First-principles data

DFT-r2SCAN predicts that Co1 Fe1 Pt5 (space group R3m) has a mean atomic volume of 14.5 Å³ per atom.

DFT-r2SCAN predicts that Br5 Cu1 Li4 (space group R3m) (under uniaxial strain of +1% in the [11$\bar{2}$0] direction) has a mean atomic volume of 24.3 Å³ per atom.

DFT-r2SCAN predicts that As5 Ga3 In2 (space group Imm2) (+3% (001) biaxial strain) has a mean atomic volume of 25.7 Å³ per atom.

DFT-PBEsol gives Co1 Cu1 Na1 Se1 Te1 (space group P3m1) a mean atomic volume of 20.3 Å³ per atom.

r²SCAN+D3(BJ)-ATM predicts that C$_{10}$H$_8$I$_2$N$_2$Pt (space group C2/c) has a mean atomic volume of 12.9 Å³ per atom. Experimentally, it has a volume of 13.24 Å³/atom (295 K, diffraction).

DFT-PBEsol predicts that Co3 Ge1 (space group Fm$\bar{3}$m) has a mean atomic volume of 11.0 Å³ per atom.

DFT-HSE06 gives ScVO3 (space group Pnma) (-0.5% uniaxial strain along [010]) a mean atomic volume of 10.2 Å³ per atom.

SevenNet-0 (machine-learned potential) gives Ni7 Ta1 (space group Fm$\bar{3}$m) (under uniaxial strain of +1.5% in the [110] direction) a mean atomic volume of 11.7 Å³ per atom.

r²SCAN+SOC gives Cu1 Pt1 Zn4 (space group C2/m) a mean atomic volume of 13.5 Å³ per atom.

DFT-PBEsol predicts that Pd7Tl (space group Fm-3m) has a mean atomic volume of 15.3 Å³ per atom.

MACE-MPA-0 (machine-learned potential) gives Mn1 Pd6 Ti1 (space group P4/mmm) a mean atomic volume of 15.3 Å³ per atom.

MACE-MPA-0 (machine-learned potential) predicts that Co2 Ni3 Pd2 (space group Cm) has a mean atomic volume of 12.4 Å³ per atom.

DFT-HSE06 gives Hf1 Na2 Pb1 Se4 (space group P2/m) a mean atomic volume of 25.5 Å³ per atom.

r²SCANh predicts that Hf1 In1 Ru1 Sc1 (space group P4mm) has a mean atomic volume of 19.0 Å³ per atom.

DFT-PBEsol predicts that Ga1 Hg2 Li1 Te4 (space group I$\bar{4}$) has a mean atomic volume of 31.6 Å³ per atom.

DFT-PBEsol predicts that CaFe2BiO6 (space group R3) (spins alternating (0001) planes) has a mean atomic volume of 11.1 Å³ per atom.

vdW-DF2 gives CoPt2Ni3Si6 (space group P4mm) a mean atomic volume of 14.0 Å³ per atom.

DFT-r2SCAN predicts that Cu2 Pd1 Sn4 (space group C2/m) has a mean atomic volume of 20.0 Å³ per atom.

DFT (LDA) predicts that Br2 I1 Rb1 (space group R$\bar{3}$m) has a mean atomic volume of 48.9 Å³ per atom.

DFT-r2SCAN predicts that Al2 Ga5 N7 (space group Imm2) (Imm2 ordering, 43% unlike pairs) has a mean atomic volume of 11.1 Å³ per atom.

r²SCAN+D3(BJ) gives LaZnGeI (space group R-3m) (+3.6% biaxial strain in the (0001) plane) a mean atomic volume of 30.4 Å³ per atom.

DFT-r2SCAN predicts that Ga2 La1 Mg1 Ni2 (space group P$\bar{3}$m1) (+2.4% (0001) biaxial strain) has a mean atomic volume of 18.6 Å³ per atom.

MACE-MPA-0 (machine-learned potential) predicts that NaCl-type TbTe (+2% (110) biaxial strain) has a mean atomic volume of 30.1 Å³ per atom. In experiments on unstrained TbTe (Fm-3m), the volume is 28.89 Å³/atom (diffraction).

DFT-r2SCAN gives Ag1 Al1 Cu1 Mn1 (space group F$\bar{4}$3m) (+1% (001) biaxial strain) a mean atomic volume of 14.7 Å³ per atom.